Computed values

We ran r2SCAN+U on orthorhombic NiAgF₃ (space group Cmcm, No. 63) and found that its largest spin moment within a sphere is 1.74 μB, its mean spin splitting in the top 1 eV of filled states is 0.011 eV, its mean spin splitting in the bottom 1 eV of empty states is 0.012 eV and its best other order less best altermagnet is -0.1 meV per magnetic atom.
We ran r2SCAN+rVV10 on K2MnTiS4 (space group Fddd) and found that its largest spin moment within a sphere is 3.93 μB.
We ran r2SCAN meta-GGA on Tl3Fe2S4 (space group Pnma) and found that its largest spin moment within a sphere is 3.32 μB and its best other order less best altermagnet is -5.1 meV per magnetic atom.
We ran r2SCAN meta-GGA on tetragonal MnWNb₁₄ (space group P4/mmm, No. 123) and found that its largest spin moment within a sphere is 3.49 μB.
When monoclinic RuAg₂F₈ (space group C2/m, No. 12) is calculated with r2SCAN meta-GGA, the largest spin moment within a sphere is 1.59 μB.
When cubic WFr₂I₆ (space group Fm3̄m, No. 225) is calculated with r2SCAN+U+rVV10, the largest spin moment within a sphere is 1.60 μB.
When monoclinic IrCuAsO₆ (space group C2/c, No. 15) is calculated with r2SCAN+U, the largest spin moment within a sphere is 0.74 μB and the best other order less best altermagnet is -4.6 meV per magnetic atom.
Experiment gives MnGeO3 (C2/c) an ordered moment of 4.29 μB (for Mn, 4 K, neutron powder diffraction). When monoclinic MnGeO₃ is calculated with r2SCAN+U, the largest spin moment within a sphere is 4.22 μB.
When hexagonal EuGe₃ (space group P6₃/mmc, No. 194) is calculated with r2SCAN meta-GGA, the largest spin moment within a sphere is 6.78 μB.
When tetragonal AlMnLaGe₂ (space group I4̄m2, No. 119) is calculated with r2SCAN meta-GGA, the largest spin moment within a sphere is 3.70 μB.
We ran r2SCAN meta-GGA on rhombohedral Fe₂Y₅B₆ (space group R3̄m, No. 166) and found that its largest spin moment within a sphere is 1.51 μB.
We ran r2SCAN meta-GGA on K2ReF6 (space group P-3m1) and found that its largest spin moment within a sphere is 1.47 μB.
When trigonal Mn₂SrSb₂ (space group P3̄m1, No. 164) is calculated with r2SCAN+rVV10, the largest spin moment within a sphere is 4.24 μB.
We ran r2SCAN+U+rVV10 on tetragonal MnRb₂BrCl₅ (space group I4mm, No. 107) and found that its largest spin moment within a sphere is 3.22 μB.
We ran r2SCAN meta-GGA on triclinic GaAu₄Mn (space group P1̄, No. 2) and found that its largest spin moment within a sphere is 4.22 μB.
We ran r2SCAN+U on monoclinic MnCaP₂O₇ (space group P2₁/c, No. 14) and found that its largest spin moment within a sphere is 4.29 μB, its mean spin splitting in the top 1 eV of filled states is 0.004 eV, its mean spin splitting in the bottom 1 eV of empty states is 0.007 eV and its best other order less best altermagnet is -0.1 meV per magnetic atom.
When Mn3NiAs2 (space group Pmc21) is calculated with r2SCAN meta-GGA, the largest spin moment within a sphere is 3.95 μB and the best other order less best altermagnet is -36 meV per magnetic atom.
When monoclinic Ru₃U₂Si₅ (space group C2/c, No. 15) is calculated with r2SCAN meta-GGA, the largest spin moment within a sphere is 2.12 μB and the best other order less best altermagnet is -15 meV per magnetic atom.
When hexagonal FeLa₆Ge₂ (space group P6̄2m, No. 189) is calculated with r2SCAN meta-GGA, the largest spin moment within a sphere is 2.70 μB.
We ran r2SCAN meta-GGA on rhombohedral ULi₇S₆ (space group R3, No. 146) and found that its largest spin moment within a sphere is 1.18 μB.
We ran r2SCAN meta-GGA on hexagonal Co₁₂Sc₂B₇ (space group P6̄, No. 174) and found that its largest spin moment within a sphere is 0.92 μB.
When BiMnVO5 (space group P-1) is calculated with r2SCAN+U, the largest spin moment within a sphere is 4.03 μB and the best other order less best altermagnet is -2.5 meV per magnetic atom.
When cubic AlIrRuCr (space group F4̄3m, No. 216) is calculated with r2SCAN meta-GGA, the largest spin moment within a sphere is 2.30 μB.
When trigonal Mn₂Tl₃LiCl₈ (space group P3̄m1, No. 164) is calculated with r2SCAN+U+rVV10, the largest spin moment within a sphere is 4.27 μB.
When tetragonal AlCo₂Zr₂ (space group P4/mbm, No. 127) is calculated with r2SCAN meta-GGA, the largest spin moment within a sphere is 1.27 μB, the mean spin splitting in the top 1 eV of filled states is 0.056 eV, the mean spin splitting in the bottom 1 eV of empty states is 0.074 eV, the largest spin polarisation of a current is 7 % and the best other order less best altermagnet is 12 meV per magnetic atom.
We ran r2SCAN meta-GGA on orthorhombic PtV₂Ti (space group Ama2, No. 40) and found that its largest spin moment within a sphere is 0.66 μB and its best other order less best altermagnet is -3.7 meV per magnetic atom.
We ran r2SCAN meta-GGA on orthorhombic Al₂CoFe (space group Pmma, No. 51) and found that its largest spin moment within a sphere is 1.92 μB.
We ran r2SCAN meta-GGA on tetragonal Al₂AuMn (space group P4/mmm, No. 123) and found that its largest spin moment within a sphere is 3.09 μB.
When CoMnGe (hexagonal Ni2In-type, P63/mmc) is measured, the ordered moment is 2.4 μB (for Mn, NMR). When trigonal CoMnGe (space group P3m1, No. 156) is calculated with r2SCAN meta-GGA, the largest spin moment within a sphere is 3.54 μB and the best other order less best altermagnet is -59 meV per magnetic atom.
We ran r2SCAN+rVV10 on orthorhombic MnCs₂Te₃ (space group Cmcm, No. 63) and found that its largest spin moment within a sphere is 4.05 μB.
When triclinic C₁₈H₁₂Br₂MnN₆ (space group P1̄, No. 2) is calculated with r2SCAN+rVV10, the largest spin moment within a sphere is 4.06 μB.
When monoclinic CuAgF₃ (space group C2/m, No. 12) is calculated with r2SCAN+U, the largest spin moment within a sphere is 0.78 μB.